Simulation summary

Li2CdZnP2 in R3m by WC → calculated band gap 0.98 eV
TlAlPAs in Pm, (010) surface, 6.2 Å film by HSE06+D3(BJ) → calculated band gap 1.14 eV
Sc2CuGeN4(11-20) surface in P-6m2, d_slab = 5.1 Å by PBEsol → calculated band gap 0.00 eV
VSnS4 in C2/m, sheet, 1 layer by r2SCAN+D3(BJ) → calculated band gap 0.00 eV
β-Ge3N4 in P63/m, (0001) surface, 4.6 Å film by HSE06@PBE → calculated band gap 1.55 eV
Al4P2AsSb(010) surface in Cm, d_slab = 6.1 Å by HSE06@PBE (remark: doubtful: the step to a band edge, which was taken from another method's bands, may not hold here) → calculated band gap 0.84 eV
Fe2NiSe3 in P21/m, nanosheet, 1-layer by LDA → calculated band gap 0.00 eV
CuSbPCl in P3m1, nanosheet, 1-layer by PBEsol+D3 → calculated band gap 0.61 eV
MoWSe4 in C2/m, nanosheet, 2 layers thick by HSE06@PBE → calculated band gap 1.68 eV [measured: Mo0.5W0.5Se2 (monolayer, P63/mmc): optical gap = 1.57 eV (monolayer, 300 K, photoluminescence)]
Cd2SeS in P-4m2 by PBEsol → calculated band gap 0.68 eV
Bi4S3Se3 in C2/m, sheet, 1 layer by PBE+D3 → calculated band gap 1.00 eV
TiN(001) surface, d_slab = 10.5 Å by r2SCAN → calculated band gap 0.00 eV [measured: bulk TiN (rock-salt (B1), Fm-3m): band gap = 0 eV (a metal, no gap)]
CaAl2Si2-type BaCd2As2(10-11) surface, d_slab = 3.5 Å by HSE06 → calculated band gap 1.55 eV [measured: bulk BaCd2As2 (P-3m1): band gap = 0.73 eV (powder, photoluminescence)]
HfSSe in P21/m, sheet, 1 layer by r2SCAN+D3(BJ) → calculated band gap 1.22 eV
Sr2ZrTiO6 in Fm-3m by GW (G0W0 from PBE) → calculated band gap 3.99 eV
Mo4S5SeTe2 in Cm, nanosheet, 2 layers thick by PBE0@PBE → calculated band gap 1.81 eV
Mg3Zn2O5 in Immm by HSE06 → calculated band gap 4.25 eV
FeCo3(110) surface in Pmmm, d_slab = 8.0 Å by LDA (VWN) → calculated band gap 0.00 eV
corundum-type Ga2O3 by HSE06 → calculated band gap 4.14 eV [measured: band gap = 5.1 eV (α, corundum)]
SiGeN2O in P21 by PBE → calculated band gap 3.54 eV
Tl3Al3Se5Te in Cm by HSE06@PBE → calculated band gap 1.34 eV
rock-salt NaF in Fm-3m, (001) surface, 6.8 Å film by PBE → calculated band gap 5.76 eV [measured: bulk NaF (NaCl structure, Fm-3m): band gap = 11.6 eV]
Mg6S3Te2Se(10-10) surface in P31m, d_slab = 19.2 Å by SCAN → calculated band gap 2.91 eV
K4ZnP2(11-20) surface in R-3m, d_slab = 5.7 Å by LAK → calculated band gap 0.66 eV